Task: estimate the MS2 result for Si7C (Amm2) (-3.6% biaxial strain in the (001) plane).
Answer: density of electronic states g(E) within roughly 0.2 eV on either side of the Fermi level 0.065 states/eV per atom

Task: estimate the HSE06 hybrid DFT result for CaVAsO$_{6}$ (Cm) ((001)-plane biaxial strain: -1%).
Answer: computed smallest valence-to-conduction band gap at the same k-point 3.927 eV

Q: What does DFT (PBEsol) give for Mo$_{2}$Si$_{5}$C$_{7}$ (R3m) (+3% (0001) biaxial strain, out-of-plane dimension fixed)?
A: The nearest-neighbor distance averaged over all atoms is 1.942 Å, the shortest Si–neighbor distance in the first coordination shell is 1.910 Å and the longest Si bond length in the first coordination shell is 1.940 Å.

Task: estimate the SevenNet-0 (machine-learned potential) result for Mo$_{2}$Pt$_{2}$Cu (I4mm).
Answer: Voigt–Reuss–Hill shear modulus 55.25 GPa, Young's modulus (Voigt–Reuss–Hill average) 152.8 GPa, elastic modulus C$_{11}$ 309.1 GPa, elastic modulus C$_{12}$ 174.8 GPa, elastic modulus C$_{13}$ 187.6 GPa and elastic modulus C$_{33}$ 246.3 GPa

Task: estimate the revPBE+D3(BJ) result for InGa$_{3}$N$_{4}$ (P3m1).
Answer: cell volume per atom 12.4 A^3/atom

Q: What does r2SCAN meta-GGA give for YIn$_{2}$GaN$_{4}$ (Cm)?
A: The directionally averaged hole effective mass (harmonic mean) is 1.152 m0.

Q: What does DFT (PBEsol) give for Fe$_{6}$CoNi (Amm2)?
A: The longest Ni bond length in the first coordination shell is 2.465 Å.

Q: What does PBE+D3(BJ) give for selenium (P3$_{1}$21) ((0001)-plane biaxial strain: +1%) (remark: doubtful)?
A: The orientationally averaged electronic relative permittivity ε$_{r}$,∞ is 19.73 and the directionally averaged long-wavelength refractive index is 4.442.
Measurements on unstrained Se (trigonal, P3121) find an electronic permittivity of 7.7 (in the basal plane) and a refractive index of 2.79 (single crystal, at 1060 nm, in the basal plane, 296 K).

Q: What does DFT (PBE) give for Hf$_{2}$Nb (P$\bar{3}$m1) (at 1 gigapascals)?
A: The cell volume per atom is 21.2 A^3/atom.

Q: What does DFT (PBE) give for Ba2InSbO6 (P4/mmm) (remark: doubtful: it includes the strain energy of another functional's geometry)?
A: The formation energy is -2.12 eV atom⁻¹.

Task: estimate the PET-OMat-S (machine-learned potential) result for BaPtBi (P213).
Answer: formation energy -0.71 eV atom⁻¹

Q: What does DFT (PBE) give for Cd3ZnTe2Se2 (Cmm2) (+1% biaxial strain in the (010) plane, other dimensions held)?
A: The nearest-neighbor distance averaged over all atoms is 2.655 Å, the shortest Se–neighbor distance in the first coordination shell is 2.552 Å and the longest Se bond length in the first coordination shell is 2.748 Å.

Q: What does DFT (PBE) give for alpha′-CoFe (-1% [110] uniaxial strain)?
A: The density of electronic states g(E) within roughly 0.2 eV on either side of the Fermi level is 0.722 states/eV per atom, the avg. Fermi velocity v$_{F}$ is 3.422 10⁵ m/s, the spin polarisation near the Fermi level is -61.90 %, the largest atomic spin magnetic moment is 2.764 μB, the ΔE vs. the undeformed cell is 0.919 meV/atom and the applied uniaxial stress (σ > 0 for tension) is -2.370 GPa.
In experiments on unstrained CoFe (Pm-3m), the ordered moment is 2.9 μB (for Fe).

Task: estimate the GFN1-xTB (tight binding) result for NbWS$_{4}$ (Cm) (remark: without LO-TO splitting).
Answer: highest-frequency Γ mode without LO–TO splitting 399 1/cm

Task: estimate the DFT (PBEsol) result for wurtzite GaN (P63mc) (remark: without LO-TO splitting).
Answer: highest-frequency Γ mode without LO–TO splitting 678 1/cm
When it is measured, the highest zone-centre phonon is 692 cm⁻¹ (300 K, inelastic x-ray scattering).

Q: What does PET-MAD-S 1.6 (machine-learned potential) give for Pd$_{2}$Na (P6$_{3}$/mmc) ((0001)-plane biaxial strain: -1.2%)?
A: The ΔE vs. the undeformed cell is 2.865 meV/atom and the average of the two in-plane principal stresses (tension taken as positive) is -2.224 GPa.

Q: What does r2SCAN meta-GGA give for CuAl2-type Zr$_{2}$Ni ((001)-plane biaxial strain: +3%)?
A: The density of electronic states g(E) within roughly 0.2 eV on either side of the Fermi level is 1.065 states/eV per atom, the ΔE vs. the undeformed cell is 19.34 meV/atom and the average of the two in-plane principal stresses (tension taken as positive) is 5.473 GPa.

Q: What does HSE06 hybrid DFT give for a free-standing 2D crystal of AlPN$_{2}$ (under an in-plane biaxial strain of +0.8%)?
A: The computed energy gap is 2.60 eV.

Task: estimate the r2SCAN meta-GGA result for face-centered cubic silver.
Answer: lattice constant a 4.104 Å, mass per unit volume 10.36 g/cm3 and nearest-neighbor distance averaged over all atoms 2.902 Å
In the lab, it shows a = 4.09 Å (fcc, 300 K, derived from recommended density) and a density of 10.5 g/cm³ (pure).

Task: estimate the PET-OMAD-S (machine-learned potential) result for Nb$_{4}$C$_{3}$Si (P6$_{3}$/mmc) (under +3.6% shear between [0001] and [1$\bar{1}$00]).
Answer: ΔE vs. the undeformed cell 8.643 meV/atom and shear stress component 6.224 GPa

Q: What does PBE+D3(BJ) give for Sn$_{4}$ZrSe$_{10}$ (P$\bar{3}$m1) (with the lattice vectors of Sn$_{4}$GeSe$_{10}$) (remark: doubtful: the gap is so narrow that the bands may be inverted)?
A: The effective mass of electrons is 0.37 m0.

Task: estimate the WC result for ScNbB4 (P6/mmm).
Answer: cell volume per atom 9.4 A^3/atom

Q: What does HSE06@PBE give for witherite (BaCO3) (Pnma)?
A: The computed energy gap is 6.42 eV.

Q: What does DFT (PBE) give for orthorhombic sodium hydroxide?
A: The lattice constant a is 3.436 Å, the lattice constant c is 3.421 Å, the mass per unit volume is 1.970 g/cm3, the shortest Na–neighbor distance in the first coordination shell is 2.332 Å and the longest Na bond length in the first coordination shell is 2.446 Å.
Experiment gives it a = 3.404 Å (alpha, orthorhombic, 300 K, Cmcm setting, synchrotron powder X-ray diffraction, on the paper's own axes) and a density of 2.03 g/cm³.

Task: estimate the DFT (PBEsol) result for Pb$_{5}$SnS$_{3}$Se$_{3}$ (Cm).
Answer: shortest Pb–neighbor distance in the first coordination shell 2.927 Å and longest Pb bond length in the first coordination shell 3.048 Å

Task: estimate the r2SCAN meta-GGA result for Hf$_{2}$ZrO$_{6}$ (P$\bar{3}$m1) (with the lattice vectors of Hf$_{2}$TiO$_{6}$).
Answer: directionally averaged hole effective mass (harmonic mean) 0.700 m0

Q: What does PBE+U give for CaCo$_{2}$Ge$_{2}$O$_{8}$ (Cc)?
A: The cell volume per atom is 14.6 A^3/atom.

Task: estimate the DFT (PBE) result for LaHfFe$_{4}$Si$_{4}$ (C2/m).
Answer: cell volume per atom 14.8 A^3/atom

Q: What does GW (G0W0 from PBE) give for In$_{3}$GaSe$_{4}$ (P3m1)?
A: The computed energy gap is 0.99 eV.

Q: What does PET-OMat-S+D3(BJ) (machine-learned potential) give for BiSbSe$_{2}$ (P3m1)?
A: The bulk modulus B is 37 GPa.

Task: estimate the DFT (PBE) result for Cu3Au-type NiPt$_{3}$ ((110)-plane biaxial strain: -1.2%) (remark: doubtful).
Answer: strain perpendicular to the (110) plane 1.274 %

Q: What does vdW-DF give for fergusonite YNbO4 (C2/c) (+1.5% uniaxial strain along [001]) (remark: doubtful: this method may have relaxed the cell to another structure than the given one)?
A: The cell volume per atom is 13.1 A^3/atom.
When unstrained YNbO4 (C2/c) is measured, the volume is 12.36 Å³/atom (diffraction).